Relaxed structures from a DFT study of interstitial Fe in AlAs (F-43m)

They can include metastable forms and reference structures, such as a clean host or a free molecule. Learned potentials proposed many of the starting structures, and made any amorphous part.

A periodic cell (Al27As27Fe, charge +4), relaxed in HSE06:
55
Lattice="-8.5181 0 8.5181 0 8.5181 8.5181 -8.5181 8.5181 0" pbc="T T T"
Al -0.089 0.093 0.098
Al -2.763 2.786 0.052
Al -5.638 5.664 0.17
Al -2.728 0.092 2.72
Al -0.06 2.785 2.755
Al -5.656 2.837 2.859
Al -8.464 5.658 2.877
Al -2.85 5.657 2.859
Al -5.661 8.487 2.879
As -4.252 4.242 4.257
As -7.073 7.077 4.27
As -9.915 9.917 4.293
Al -0.158 5.668 5.647
Al -5.671 0.125 5.669
Al -8.479 2.834 5.678
Al -2.855 2.836 5.662
Al -11.182 5.667 5.693
Al -5.664 5.653 5.671
Al -8.468 8.489 5.675
Al -2.862 8.49 5.666
Al -5.667 11.26 5.672
As -7.081 4.242 7.079
As -9.894 7.117 7.118
As -4.258 7.08 7.072
As -12.741 9.913 7.117
As -7.098 9.931 7.099
As -9.948 12.729 7.104
Al -5.676 2.838 8.479
Al -8.484 5.656 8.48
Al -2.868 5.66 8.467
Al -11.324 8.506 8.533
Al -5.668 8.491 8.466
Al -8.508 11.339 8.514
As -9.93 4.293 9.924
As -7.122 7.122 9.884
As -15.554 9.918 9.945
As -9.927 9.942 9.927
As -4.29 9.922 9.913
As -12.749 12.726 9.904
As -9.922 15.511 9.93
As -12.733 7.118 9.971
As -7.102 12.729 9.955
Al -5.695 5.668 11.163
Al -8.529 8.51 11.324
Al -11.341 11.339 11.347
As -9.958 7.119 12.736
As -7.113 9.916 12.737
As -12.753 9.932 12.762
As -9.904 12.731 12.757
As -15.57 12.811 12.798
As -12.781 15.498 12.782
Fe -14.18 14.237 14.181
As -9.933 9.917 15.566
As -12.792 12.812 15.587
As -15.579 15.491 15.595

A periodic cell (Al27As27Fe, charge -2, net moment 2 μB), relaxed in HSE06 with forces of up to 0.11 eV/Å left:
55
Lattice="-8.5181 0 8.5181 0 8.5181 8.5181 -8.5181 8.5181 0" pbc="T T T"
Al -5.666 5.664 0.039
As -4.228 4.23 4.232
As -7.074 7.063 4.226
As -9.897 9.912 4.233
Al -5.623 11.224 5.613
Al -5.65 0.019 5.652
Al -5.651 5.647 5.657
Al -0.034 5.661 5.663
Al -8.495 8.468 5.674
Al -11.329 11.323 5.664
As -7.073 4.225 7.078
As -9.944 7.057 7.062
As -4.224 7.064 7.082
As -12.732 9.898 7.094
As -7.085 9.896 7.091
As -9.9 12.729 7.088
Al -8.482 5.676 8.491
Al -11.225 8.55 8.549
Al -5.671 8.466 8.505
Al -8.546 11.229 8.549
Al -14.142 11.332 8.485
Al -11.315 14.149 8.474
As -12.703 12.732 9.828
As -9.904 4.232 9.902
As -12.725 7.097 9.899
As -15.574 9.914 9.91
As -4.229 9.914 9.898
As -7.085 12.728 9.902
As -9.893 15.585 9.895
As -7.057 7.054 9.959
As -10.034 10.047 10.031
Al -8.551 8.552 11.227
Al -11.327 5.66 11.329
Al -14.165 8.458 11.322
Al -16.997 11.328 11.331
Al -5.659 11.324 11.332
Al -14.081 14.127 11.304
Al -8.463 14.153 11.313
Al -11.303 17.018 11.307
Al -12.14 12.104 12.151
As -9.901 7.098 12.728
As -7.092 9.899 12.733
As -9.818 12.738 12.701
As -12.736 15.732 12.746
As -12.76 9.791 12.752
As -15.699 12.748 12.807
Fe -13.534 13.502 13.549
Al -8.48 11.335 14.146
Al -11.281 14.133 14.077
Al -11.328 8.463 14.166
As -9.913 9.92 15.572
As -15.583 15.589 15.582
As -12.814 12.767 15.693
Al -11.338 11.336 16.994
Al -17.001 17.015 16.997

A periodic cell (Al27As27Fe, charge -4), relaxed in HSE06:
55
Lattice="-8.5181 0 8.5181 0 8.5181 8.5181 -8.5181 8.5181 0" pbc="T T T"
Al -5.652 5.641 0.031
As -4.235 4.227 4.24
As -7.074 7.077 4.227
As -9.907 9.909 4.218
Al -0.032 5.647 5.654
Al -5.654 5.651 5.663
Al -8.492 8.497 5.672
Al -11.343 11.29 5.662
As -9.936 7.062 7.048
As -7.077 4.213 7.078
As -4.223 7.081 7.082
As -12.76 9.858 7.076
As -7.057 9.951 7.064
As -9.916 12.723 7.079
Al -8.495 5.67 8.498
Al -11.233 8.541 8.541
Al -5.665 8.497 8.505
Al -8.541 11.239 8.545
Al -14.137 11.306 8.485
Al -11.318 14.149 8.474
Al -8.504 16.999 8.504
As -12.701 12.722 9.806
As -9.905 4.215 9.912
As -12.73 7.099 9.904
As -7.047 7.058 9.942
As -15.587 9.924 9.921
As -4.207 9.907 9.918
As -7.075 12.719 9.921
As -9.903 15.583 9.908
As -10.019 10.03 10.016
Al -8.543 8.542 11.234
Al -11.326 5.651 11.327
Al -14.151 8.48 11.329
Al -5.653 11.287 11.348
Al -14.091 14.103 11.297
Al -8.465 14.149 11.318
Al -11.33 16.963 11.344
Al -16.972 11.357 11.376
Al -12.169 12.171 12.172
As -9.91 7.104 12.733
As -9.808 12.737 12.706
As -12.753 15.687 12.731
As -12.767 9.827 12.76
As -7.081 9.864 12.762
As -15.682 12.824 12.768
Fe -13.462 13.512 13.471
Al -14.114 11.348 14.118
Al -8.49 11.311 14.138
Al -11.299 14.112 14.096
Al -11.333 8.488 14.154
Al -14.166 16.938 14.162
As -9.922 9.929 15.588
As -15.615 15.564 15.616
As -12.769 12.815 15.684
Al -11.372 11.359 16.982

A periodic cell (Al27As27Fe, charge -4), relaxed in HSE06:
55
Lattice="-8.5181 0 8.5181 0 8.5181 8.5181 -8.5181 8.5181 0" pbc="T T T"
Al -5.659 5.655 0.048
As -4.237 4.221 4.243
As -7.078 7.077 4.229
As -9.901 9.909 4.219
Al -5.663 5.643 5.666
Al -0.041 5.653 5.657
Al -8.502 8.491 5.684
Al -11.322 11.295 5.671
As -9.939 7.054 7.048
As -7.08 4.226 7.08
As -4.227 7.08 7.084
As -12.746 9.879 7.089
As -7.061 9.936 7.063
As -9.903 12.729 7.084
Al -8.5 5.675 8.503
Al -11.219 8.526 8.539
Al -5.681 8.492 8.509
Al -8.538 11.225 8.539
Al -14.149 11.323 8.478
Al -11.316 14.15 8.466
As -12.701 12.724 9.802
As -9.909 4.233 9.917
As -12.732 7.1 9.914
As -7.047 7.052 9.946
As -15.585 9.926 9.911
As -4.215 9.909 9.909
As -7.082 12.727 9.906
As -9.901 15.582 9.905
As -10.015 10.021 10.014
Al -8.54 8.528 11.224
Al -11.323 5.652 11.33
Al -14.169 8.47 11.327
Al -16.994 11.343 11.346
Al -5.666 11.299 11.33
Al -14.097 14.089 11.3
Al -8.459 14.15 11.319
Al -11.31 16.992 11.321
Al -12.153 12.142 12.153
As -9.913 7.102 12.737
As -7.089 9.885 12.745
As -9.807 12.737 12.706
As -12.742 15.708 12.733
As -12.77 9.81 12.762
As -15.705 12.796 12.77
Fe -13.485 13.519 13.491
Al -14.113 11.327 14.125
Al -8.482 11.328 14.147
Al -11.302 14.086 14.11
Al -11.329 8.479 14.168
Al -14.165 17.008 14.161
As -9.913 9.93 15.588
As -15.582 15.574 15.583
As -12.781 12.793 15.716
Al -11.343 11.349 17.001
Al -17.006 17.003 17.007

A periodic cell (Al27As27Fe, charge -3, net moment 1 μB), relaxed in HSE06:
55
Lattice="-8.5181 0 8.5181 0 8.5181 8.5181 -8.5181 8.5181 0" pbc="T T T"
Al -5.639 5.651 0.029
As -4.233 4.23 4.237
As -7.073 7.072 4.229
As -9.911 9.892 4.228
Al -5.646 0.007 5.642
Al -0.026 5.654 5.638
Al -5.657 5.651 5.665
Al -8.495 8.483 5.682
Al -11.327 11.312 5.662
As -7.082 4.225 7.084
As -9.945 7.054 7.053
As -4.226 7.077 7.08
As -12.737 9.893 7.094
As -7.071 9.932 7.073
As -9.897 12.731 7.075
Al -8.498 5.676 8.504
Al -11.22 8.543 8.545
Al -5.677 8.486 8.504
Al -8.541 11.235 8.543
Al -14.142 11.333 8.488
Al -11.315 14.15 8.462
As -12.695 12.734 9.811
As -9.903 4.206 9.914
As -12.723 7.099 9.907
As -7.05 7.053 9.95
As -15.577 9.913 9.913
As -4.218 9.891 9.92
As -7.074 12.729 9.9
As -9.893 15.579 9.897
As -10.027 10.044 10.023
Al -8.545 8.545 11.221
Al -11.322 5.651 11.325
Al -14.156 8.47 11.334
Al -5.656 11.312 11.331
Al -14.1 14.098 11.31
Al -8.455 14.151 11.317
Al -11.328 16.968 11.342
Al -16.989 11.324 11.361
Al -12.156 12.139 12.157
As -9.909 7.105 12.726
As -7.097 9.899 12.737
As -9.815 12.748 12.7
As -15.704 12.792 12.746
As -12.772 9.814 12.763
As -12.767 15.696 12.752
Fe -13.516 13.489 13.522
Al -14.129 11.31 14.135
Al -8.491 11.339 14.143
Al -11.312 14.099 14.109
Al -11.337 8.48 14.156
As -9.914 9.918 15.579
As -15.578 15.574 15.579
As -12.754 12.785 15.711
Al -11.353 11.331 17.001
Al -16.996 17.004 16.996

A periodic cell (Al27As27Fe, charge +4, net moment 4 μB), relaxed in HSE06:
55
Lattice="-8.5181 0 8.5181 0 8.5181 8.5181 -8.5181 8.5181 0" pbc="T T T"
Al -0.077 0.084 0.08
Al -2.768 2.776 0.072
Al -5.681 5.684 0.134
Al -2.76 0.084 2.762
Al -0.068 2.777 2.772
Al -5.673 2.856 2.854
Al -8.499 5.678 2.859
Al -2.857 5.674 2.861
Al -5.682 8.502 2.863
As -4.26 4.247 4.267
As -7.091 7.077 4.268
As -9.93 9.929 4.297
Al -5.679 0.146 5.679
Al -8.504 2.856 5.683
Al -2.85 2.854 5.68
Al -11.226 5.684 5.676
Al -5.676 5.674 5.683
Al -0.131 5.685 5.683
Al -8.495 8.502 5.678
Al -2.859 8.503 5.685
Al -5.677 11.238 5.68
As -7.092 4.247 7.096
As -9.92 7.111 7.122
As -4.261 7.078 7.096
As -12.752 9.946 7.124
As -7.113 9.918 7.117
As -9.948 12.749 7.117
Al -5.68 2.854 8.507
Al -8.498 5.675 8.5
Al -2.853 5.677 8.504
Al -11.346 8.53 8.531
Al -5.671 8.504 8.498
Al -8.522 11.355 8.526
As -9.936 4.286 9.939
As -7.121 7.114 9.919
As -15.58 9.929 9.946
As -9.938 9.937 9.938
As -4.291 9.931 9.934
As -12.759 12.748 9.926
As -9.935 15.568 9.94
As -12.754 7.111 9.957
As -7.114 12.749 9.953
Al -5.675 5.685 11.224
Al -8.529 8.533 11.346
Al -11.351 11.354 11.353
As -9.955 7.113 12.755
As -12.759 9.918 12.762
As -7.122 9.949 12.752
As -9.924 12.749 12.761
As -15.615 12.763 12.779
As -12.776 15.604 12.779
Fe -14.195 14.194 14.199
As -9.942 9.93 15.583
As -12.773 12.762 15.62
As -15.615 15.604 15.618

A periodic cell (Al27As27Fe, charge -1, net moment 1 μB), relaxed in HSE06 with forces of up to 0.23 eV/Å left:
55
Lattice="-8.5181 0 8.5181 0 8.5181 8.5181 -8.5181 8.5181 0" pbc="T T T"
Al -5.649 5.649 0.013
As -4.225 4.225 4.229
As -7.071 7.056 4.226
As -9.894 9.91 4.229
Al -5.64 0.024 5.642
Al -0.012 5.649 5.649
Al -11.255 5.679 5.614
Al -5.645 5.641 5.651
Al -8.494 8.465 5.664
Al -5.678 11.192 5.663
Al -11.324 11.327 5.659
As -7.068 4.229 7.075
As -9.928 7.094 7.102
As -4.225 7.057 7.08
As -12.726 9.907 7.091
As -7.117 9.878 7.123
As -9.894 12.728 7.085
Al -8.483 5.664 8.491
Al -5.66 8.464 8.504
Al -14.153 11.326 8.484
Al -11.312 14.148 8.479
Al -11.236 8.574 8.577
Al -8.568 11.238 8.571
As -9.904 4.227 9.903
As -12.724 7.085 9.897
As -7.1 7.093 9.94
As -15.57 9.892 9.894
As -4.225 9.913 9.898
As -7.08 12.727 9.894
As -12.755 12.769 9.854
As -9.879 15.576 9.883
As -10.071 10.085 10.066
Al -8.58 8.578 11.237
Al -11.328 5.653 11.33
Al -5.623 5.674 11.278
Al -14.166 8.455 11.319
Al -16.999 11.299 11.301
Al -5.654 11.328 11.329
Al -8.467 14.151 11.312
Al -11.278 17.018 11.282
Al -12.118 12.087 12.13
As -9.9 7.087 12.727
As -7.09 9.907 12.727
As -12.718 15.705 12.726
As -12.785 9.815 12.782
As -15.662 12.715 12.775
As -9.841 12.769 12.751
Fe -13.54 13.52 13.551
Al -11.322 8.459 14.17
Al -8.477 11.328 14.159
As -9.897 9.898 15.571
As -12.779 12.729 15.65
As -15.556 15.572 15.556
Al -11.307 11.308 16.997
Al -16.98 16.992 16.978

A periodic cell (Al27As27Fe, charge -1, net moment 3 μB), relaxed in HSE06:
55
Lattice="-8.5181 0 8.5181 0 8.5181 8.5181 -8.5181 8.5181 0" pbc="T T T"
Al -5.662 5.668 0.034
As -4.224 4.223 4.229
As -7.068 7.064 4.232
As -9.904 9.9 4.233
Al -5.659 0.032 5.658
Al -5.645 5.641 5.651
Al -0.034 5.668 5.661
Al -8.491 8.468 5.667
Al -5.661 11.215 5.66
Al -11.329 11.325 5.662
As -7.073 4.231 7.075
As -9.926 7.08 7.084
As -4.23 7.068 7.074
As -12.734 9.902 7.088
As -7.111 9.892 7.113
As -9.898 12.736 7.079
Al -8.482 5.667 8.488
Al -5.666 8.467 8.497
Al -14.153 11.326 8.473
Al -11.313 14.158 8.459
Al -11.242 8.557 8.557
Al -8.56 11.249 8.561
As -12.711 12.736 9.812
As -9.905 4.234 9.908
As -12.729 7.094 9.906
As -7.078 7.074 9.937
As -15.568 9.901 9.902
As -4.23 9.899 9.907
As -7.077 12.734 9.9
As -9.885 15.575 9.888
As -10.037 10.044 10.037
Al -8.556 8.557 11.244
Al -14.109 14.126 11.232
Al -11.333 5.659 11.334
Al -14.162 8.464 11.332
Al -17.021 11.292 11.298
Al -5.657 11.326 11.332
Al -8.454 14.159 11.315
Al -11.289 17.012 11.292
Al -12.095 12.09 12.096
As -9.91 7.096 12.731
As -7.089 9.907 12.733
As -9.816 12.749 12.718
As -12.781 9.83 12.776
As -15.712 12.747 12.77
As -12.748 15.715 12.753
Fe -13.57 13.553 13.582
Al -11.228 14.136 14.12
Al -11.335 8.469 14.163
Al -8.474 11.331 14.155
As -9.902 9.904 15.568
As -15.576 15.58 15.575
As -12.766 12.748 15.716
Al -11.295 11.292 17.025
Al -16.993 17.003 16.994

A periodic cell (Al27As27Fe, charge +2, net moment 4 μB), relaxed in DD-RSH-CAM:
55
Lattice="-8.5181 0 8.5181 0 8.5181 8.5181 -8.5181 8.5181 0" pbc="T T T"
Al -2.8 2.805 0.018
Al -8.487 8.492 0.015
Al -2.797 5.631 2.837
Al -8.493 5.753 2.843
Al -11.323 8.493 2.849
Al -5.664 8.491 2.841
Al -8.49 11.315 2.845
Al -5.539 2.805 2.852
As -4.212 4.248 4.283
As -7.054 7.077 4.283
As -9.909 9.904 4.26
Al -5.643 5.648 5.693
Al -11.395 5.699 5.741
Al -14.119 8.432 5.736
Al -8.496 8.492 5.672
Al -2.815 8.476 5.688
Al -11.319 11.313 5.668
Al -5.667 11.32 5.668
Al -8.488 14.147 5.668
Al -8.486 2.807 5.8
As -7.053 4.249 7.125
As -9.892 7.062 7.103
As -4.234 7.071 7.104
As -12.755 9.93 7.1
As -7.059 9.888 7.09
As -9.934 12.764 7.084
Al -8.499 11.325 8.409
Al -8.5 5.629 8.541
Al -14.115 5.7 8.459
Al -11.396 8.427 8.458
Al -5.65 8.477 8.521
Al -14.185 11.314 8.538
Al -11.338 14.169 8.515
As -9.907 4.217 9.949
As -7.058 7.049 9.928
As -15.593 9.903 9.946
As -9.942 9.858 9.912
As -4.219 9.889 9.927
As -12.768 12.765 9.921
As -7.031 12.763 9.913
As -9.931 15.6 9.925
As -12.752 7.063 9.962
Fe -8.516 11.354 11.338
Al -8.492 8.377 11.362
Al -11.443 11.326 11.357
Al -14.186 14.146 11.367
As -9.926 7.051 12.796
As -12.762 9.887 12.795
As -7.047 9.88 12.81
As -15.596 12.738 12.777
As -9.94 12.764 12.825
As -12.756 15.582 12.76
As -9.926 9.888 15.636
As -12.754 12.717 15.62
As -15.613 15.583 15.616

A periodic cell (Al27As27Fe, charge +1, net moment 3 μB), relaxed in DD-RSH-CAM with forces of up to 0.12 eV/Å left:
55
Lattice="-8.5181 0 8.5181 0 8.5181 8.5181 -8.5181 8.5181 0" pbc="T T T"
Al -0.014 0.01 0.017
Al -2.841 2.838 0.019
Al -5.707 5.701 0.02
Al -2.841 0.012 2.845
Al -0.016 2.838 2.844
Al -8.54 5.694 2.846
Al -5.697 8.543 2.848
Al -5.689 2.853 2.859
Al -2.859 5.689 2.861
As -4.271 4.27 4.274
As -7.101 7.104 4.261
As -9.956 9.957 4.27
Al -5.703 0.013 5.706
Al -8.539 2.842 5.701
Al -2.856 2.852 5.691
Al -5.685 5.687 5.688
Al -0.017 5.701 5.71
Al -8.53 8.52 5.654
Al -2.845 8.542 5.701
Al -11.323 5.754 5.761
Al -5.766 11.322 5.768
As -7.099 4.263 7.103
As -9.903 7.134 7.145
As -4.259 7.103 7.104
As -7.138 9.895 7.14
As -12.795 9.958 7.112
As -9.958 12.791 7.112
Al -8.529 5.644 8.531
Al -11.402 8.509 8.517
Al -5.651 8.521 8.532
Al -14.215 11.361 8.543
Al -8.513 11.39 8.516
Al -11.36 14.212 8.543
As -7.144 7.137 9.902
As -9.874 9.868 9.875
As -15.635 9.95 9.949
As -9.961 4.268 9.964
As -12.798 7.11 9.962
As -4.267 9.957 9.96
As -12.773 12.775 9.981
As -7.11 12.793 9.961
As -9.949 15.634 9.952
Al -5.762 5.755 11.324
Al -11.251 11.254 11.256
Al -8.514 8.509 11.404
As -9.959 7.11 12.8
As -12.776 9.989 12.78
As -7.109 9.958 12.797
As -15.637 12.792 12.793
Fe -12.776 12.79 12.77
As -9.978 12.774 12.777
As -12.791 15.635 12.791
As -9.947 9.95 15.637
As -12.791 12.791 15.638
As -15.632 15.635 15.635

A periodic cell (Al27As27Fe, charge -1, net moment 3 μB), relaxed in DD-RSH-CAM with forces of up to 0.11 eV/Å left:
55
Lattice="-8.5181 0 8.5181 0 8.5181 8.5181 -8.5181 8.5181 0" pbc="T T T"
Al -5.679 5.682 0.012
Al -8.516 8.52 0.003
Al -5.67 2.833 2.849
Al -8.507 5.68 2.838
Al -2.84 5.679 2.844
Al -5.668 8.501 2.849
Al -8.502 11.358 2.858
As -9.936 9.939 4.247
As -4.258 4.27 4.263
As -7.101 7.102 4.264
Al -2.847 2.826 5.675
Al -11.319 5.699 5.723
Al -5.676 5.68 5.682
Al -14.192 8.512 5.681
Al -8.529 8.513 5.662
Al -2.846 8.495 5.68
Al -8.513 14.186 5.677
Al -5.702 11.256 5.761
As -7.097 4.255 7.108
As -9.925 7.116 7.111
As -4.266 7.104 7.107
As -12.785 9.938 7.104
As -7.156 9.904 7.141
As -9.946 12.786 7.087
Al -8.526 5.651 8.513
Al -2.846 5.673 8.517
Al -11.375 8.513 8.512
Al -5.659 8.523 8.519
Al -2.846 11.348 8.522
Al -14.18 11.356 8.532
Al -8.524 11.371 8.519
As -9.931 4.254 9.941
As -12.772 7.103 9.937
As -7.145 7.142 9.901
As -9.906 9.913 9.894
As -4.257 9.94 9.939
As -12.766 12.789 9.945
As -7.092 12.784 9.947
As -9.931 15.619 9.93
As -15.607 9.939 9.95
Al -5.737 5.766 11.284
Al -11.305 11.275 11.328
Al -8.524 8.525 11.379
Al -2.845 8.513 11.357
As -9.929 7.099 12.776
As -12.772 9.928 12.782
As -7.097 9.938 12.786
As -15.593 12.78 12.796
Fe -12.793 12.782 12.774
As -9.92 12.776 12.763
As -12.78 15.641 12.774
Al -8.514 11.352 14.196
As -9.947 9.941 15.607
As -12.789 12.778 15.637
As -15.624 15.619 15.625

A periodic cell (Al27As27Fe, charge +4), relaxed in DD-RSH-CAM with forces of up to 0.15 eV/Å left:
55
Lattice="-8.5181 0 8.5181 0 8.5181 8.5181 -8.5181 8.5181 0" pbc="T T T"
Al -2.774 2.797 0.042
Al -0.033 0.03 0.052
Al -5.671 5.678 0.102
Al -2.776 0.047 2.77
Al -5.666 2.84 2.842
Al -0.031 2.789 2.776
Al -8.492 5.681 2.842
Al -2.844 5.67 2.852
Al -5.674 8.509 2.854
As -4.251 4.224 4.257
As -7.082 7.066 4.261
As -9.923 9.92 4.263
Al -5.681 0.088 5.682
Al -8.495 2.835 5.671
Al -2.835 2.84 5.673
Al -11.244 5.665 5.661
Al -5.664 5.668 5.671
Al -0.09 5.683 5.675
Al -8.5 8.504 5.667
Al -2.84 8.517 5.679
Al -5.667 11.278 5.68
As -7.085 4.228 7.084
As -9.914 7.088 7.101
As -4.249 7.069 7.082
As -12.748 9.919 7.106
As -7.1 9.903 7.096
As -9.937 12.736 7.104
Al -5.668 2.839 8.495
Al -8.493 5.669 8.491
Al -2.837 5.678 8.495
Al -11.342 8.513 8.52
Al -5.661 8.507 8.491
Al -8.515 11.346 8.517
As -9.925 4.268 9.936
As -7.106 7.098 9.904
As -15.582 9.91 9.93
As -9.93 9.911 9.928
As -4.268 9.921 9.923
As -12.745 12.73 9.905
As -7.105 12.73 9.945
As -9.928 15.566 9.931
As -12.752 7.092 9.956
Al -5.663 5.672 11.226
Al -8.518 8.516 11.34
Al -11.338 11.355 11.342
As -15.624 12.744 12.736
As -12.729 15.617 12.724
As -9.949 7.095 12.758
As -12.753 9.914 12.756
As -7.106 9.917 12.75
As -9.903 12.732 12.75
Fe -14.164 14.214 14.159
As -9.921 9.91 15.603
As -12.742 12.739 15.64
As -15.625 15.607 15.642

A periodic cell (Al27As27Fe, charge -2, net moment 2 μB), relaxed in DD-RSH-CAM:
55
Lattice="-8.5181 0 8.5181 0 8.5181 8.5181 -8.5181 8.5181 0" pbc="T T T"
Al -2.751 2.756 0.014
Al -5.655 5.658 0.047
Al -0.01 2.758 2.762
Al -11.265 8.514 2.759
As -4.233 4.224 4.233
As -7.069 7.073 4.225
As -9.905 9.906 4.244
Al -5.647 0.014 5.639
Al -11.218 5.606 5.612
Al -5.652 5.643 5.655
Al -0.048 5.658 5.651
Al -8.496 8.468 5.673
Al -5.662 11.219 5.663
Al -11.331 11.318 5.671
As -7.073 4.228 7.074
As -9.932 7.083 7.086
As -4.227 7.075 7.079
As -12.735 9.893 7.092
As -7.11 9.895 7.11
As -9.897 12.731 7.085
Al -8.481 5.672 8.485
Al -5.673 8.47 8.505
Al -14.152 11.323 8.474
Al -11.302 14.162 8.462
Al -11.229 8.564 8.563
Al -8.566 11.238 8.568
As -12.707 12.738 9.812
As -9.904 4.258 9.909
As -12.725 7.101 9.905
As -7.078 7.075 9.941
As -15.574 9.905 9.888
As -4.236 9.902 9.909
As -7.082 12.73 9.9
As -9.885 15.584 9.891
As -10.055 10.066 10.054
Al -8.562 8.562 11.228
Al -14.122 14.114 11.234
Al -11.333 5.664 11.337
Al -14.167 8.468 11.317
Al -5.668 11.315 11.333
Al -8.454 14.161 11.306
Al -12.093 12.081 12.09
As -9.907 7.107 12.727
As -7.097 9.899 12.731
As -9.818 12.748 12.707
As -12.725 15.734 12.729
As -12.782 9.828 12.777
As -15.735 12.735 12.753
Fe -13.601 13.601 13.618
Al -8.477 11.329 14.149
Al -11.322 8.473 14.17
As -15.55 15.557 15.547
As -9.884 9.906 15.573
As -12.748 12.735 15.744
Al -16.985 16.978 16.987

A periodic cell (Al27As27Fe, charge -4), relaxed in DD-RSH-CAM:
55
Lattice="-8.5181 0 8.5181 0 8.5181 8.5181 -8.5181 8.5181 0" pbc="T T T"
Al -5.664 5.649 0.055
As -4.234 4.22 4.239
As -7.073 7.082 4.226
As -9.905 9.912 4.223
Al -5.665 5.639 5.661
Al -0.046 5.643 5.657
Al -8.507 8.482 5.681
Al -11.32 11.293 5.674
As -7.081 4.243 7.079
As -9.943 7.069 7.063
As -4.229 7.081 7.078
As -12.743 9.882 7.088
As -7.074 9.925 7.074
As -9.901 12.728 7.092
Al -11.304 2.803 8.502
Al -8.492 5.68 8.498
Al -11.22 8.539 8.547
Al -5.682 8.483 8.512
Al -14.157 11.322 8.466
Al -11.309 14.16 8.463
Al -8.551 11.216 8.553
As -12.711 12.735 9.807
As -9.908 4.251 9.912
As -12.734 7.1 9.915
As -15.583 9.928 9.888
As -4.217 9.909 9.909
As -7.086 12.725 9.904
As -9.899 15.58 9.905
As -7.058 7.065 9.951
As -10.041 10.04 10.041
Al -8.547 8.54 11.224
Al -11.325 5.647 11.334
Al -14.179 8.474 11.315
Al -17.017 11.315 11.308
Al -5.67 11.295 11.328
Al -14.122 14.085 11.284
Al -8.452 14.158 11.313
Al -11.287 16.998 11.299
Al -12.13 12.13 12.13
As -9.913 7.103 12.74
As -7.088 9.889 12.739
As -9.811 12.745 12.715
As -12.722 15.704 12.723
As -12.778 9.834 12.774
As -15.707 12.759 12.76
Fe -13.535 13.591 13.538
Al -14.143 11.319 14.147
Al -11.278 14.085 14.131
Al -11.317 8.481 14.179
Al -8.468 11.325 14.154
Al -14.162 17.014 14.155
As -9.888 9.925 15.591
As -15.554 15.557 15.554
As -12.767 12.764 15.711
Al -16.99 16.973 16.999

A periodic cell (Al27As27Fe, charge -4, net moment 2 μB), relaxed in DD-RSH-CAM with forces of up to 0.11 eV/Å left:
55
Lattice="-8.5181 0 8.5181 0 8.5181 8.5181 -8.5181 8.5181 0" pbc="T T T"
Al -2.744 2.734 0.031
Al -5.657 5.655 0.042
Al -2.736 0.015 2.745
Al -0.025 2.736 2.749
As -4.229 4.223 4.229
As -7.067 7.075 4.229
As -9.909 9.916 4.251
Al -11.223 5.606 5.618
Al -5.654 5.631 5.665
Al -0.033 5.656 5.655
Al -8.499 8.475 5.673
Al -5.652 11.229 5.656
Al -11.334 11.317 5.679
As -7.08 4.243 7.079
As -9.923 7.081 7.078
As -4.225 7.082 7.078
As -12.738 9.887 7.092
As -7.099 9.898 7.098
As -9.895 12.73 7.078
Al -8.488 5.681 8.493
Al -5.675 8.476 8.506
Al -14.16 11.32 8.458
Al -11.3 14.153 8.459
Al -11.226 8.541 8.557
Al -8.556 11.241 8.556
As -12.716 12.736 9.812
As -9.904 4.261 9.906
As -12.736 7.098 9.912
As -7.075 7.074 9.931
As -15.577 9.917 9.882
As -4.25 9.912 9.914
As -7.079 12.73 9.897
As -9.898 15.589 9.898
As -10.039 10.049 10.039
Al -8.556 8.541 11.23
Al -14.125 14.122 11.238
Al -11.324 5.651 11.325
Al -14.187 8.475 11.308
Al -5.674 11.317 11.335
Al -8.453 14.16 11.301
Al -12.109 12.094 12.11
As -9.913 7.1 12.735
As -7.091 9.889 12.736
As -15.734 12.732 12.733
As -9.814 12.748 12.714
As -12.71 15.736 12.717
As -12.782 9.822 12.773
Fe -13.607 13.625 13.62
Al -11.312 8.484 14.184
Al -8.461 11.323 14.158
Al -14.171 17.023 14.171
As -9.879 9.915 15.574
As -15.561 15.567 15.564
As -12.734 12.731 15.741
Al -16.997 16.996 17.002

A periodic cell (Al27As27Fe, charge -3, net moment 1 μB), relaxed in DD-RSH-CAM:
55
Lattice="-8.5181 0 8.5181 0 8.5181 8.5181 -8.5181 8.5181 0" pbc="T T T"
Al -2.79 2.792 0.003
Al -5.661 5.657 0.058
Al -8.519 11.305 2.796
As -4.236 4.222 4.238
As -7.072 7.079 4.226
As -9.911 9.893 4.232
Al -5.658 5.647 5.66
Al -0.051 5.656 5.659
Al -8.492 8.481 5.68
Al -11.326 11.304 5.671
As -7.074 4.223 7.076
As -9.922 7.076 7.078
As -4.227 7.082 7.079
As -12.743 9.883 7.085
As -7.085 9.923 7.087
As -9.901 12.729 7.084
Al -8.484 5.666 8.492
Al -5.678 8.481 8.502
Al -11.228 8.552 8.549
Al -14.145 11.322 8.477
Al -11.307 14.158 8.454
Al -8.558 11.23 8.558
As -12.689 12.73 9.794
As -9.909 4.248 9.914
As -12.73 7.107 9.91
As -7.074 7.074 9.934
As -15.582 9.923 9.903
As -4.222 9.889 9.913
As -7.082 12.724 9.902
As -9.891 15.579 9.895
As -10.045 10.046 10.042
Al -8.551 8.555 11.231
Al -14.156 14.065 11.214
Al -11.333 5.662 11.337
Al -14.165 8.476 11.325
Al -5.664 11.303 11.327
Al -8.446 14.157 11.308
Al -11.289 16.997 11.301
Al -12.107 12.113 12.109
As -9.911 7.11 12.733
As -7.086 9.89 12.74
As -9.796 12.738 12.688
As -12.735 15.711 12.731
As -12.78 9.833 12.776
As -15.762 12.762 12.759
Fe -13.539 13.587 13.548
Al -8.476 11.328 14.143
Al -11.327 8.481 14.167
Al -14.156 11.289 14.159
Al -11.202 14.074 14.153
Al -14.162 17.024 14.157
As -9.902 9.926 15.583
As -15.567 15.565 15.568
As -12.758 12.772 15.767
Al -16.993 16.992 16.994
